DFT results

Within r2SCAN-L, ordered Sc₀.₅Al₀.₅N [R3̄m, no. 166] (+1% biaxial strain in the (0001) plane) is found to have a mean atomic volume of 10.0 A^3/atom.
BaSrAl2Ga2O8 [P-3] was studied in WC, where its mean atomic volume equals 14.1 A^3/atom.
TiSiC2 [P3m1] (at 3 GPa) was studied in hybrid DFT (HSE06), where its mean atomic volume equals 11.3 A^3/atom.
ordered GaP₀.₂₅As₀.₅Sb₀.₂₅ [P4̄m2, no. 115] was studied in DFT (r2SCAN), where its mean atomic volume equals 23.5 A^3/atom.
calcium zinc bismuth hydride (CaZnBiH) [P3m1, no. 156] was studied in PET-MAD-S 1.6+D3(BJ) (machine-learned potential), where its mean atomic volume equals 20.1 A^3/atom.
Within HISS, palladium silver selenide (Pd₅AgSe) [P4/mmm, no. 123] is found to have a mean atomic volume of 16.1 A^3/atom.
Within DFT (PBEsol), magnesium beryllium zinc selenide (MgBeZn₄Se₆) [P3m1, no. 156] is found to have a mean atomic volume of 22.0 A^3/atom.
pseudocubic Si₃P₄ [P4̄3m, no. 215] was studied in DFT (r2SCAN), where its mean atomic volume equals 18.7 A^3/atom.
beta-tin (-0.5% uniaxial strain along [001]) was studied in GFN1-xTB (tight binding), where its mean atomic volume equals 22.1 A^3/atom. Experimentally, unstrained Sn (I41/amd) has a volume of 27.05 Å³/atom (diffraction).
In₅GaAs₂Sb₄ [C2, no. 5] (+1.5% biaxial strain in the (001) plane) was studied in SOGGA, where its mean atomic volume equals 31.5 A^3/atom.
TiRhCuAl [F-43m] was studied in hybrid DFT (HSE06), where its mean atomic volume equals 13.8 A^3/atom.
the Sc-Ir-Sn compound Sc₂IrSn [P4/mmm, no. 123] was studied in DFT (r2SCAN), where its mean atomic volume equals 19.7 A^3/atom.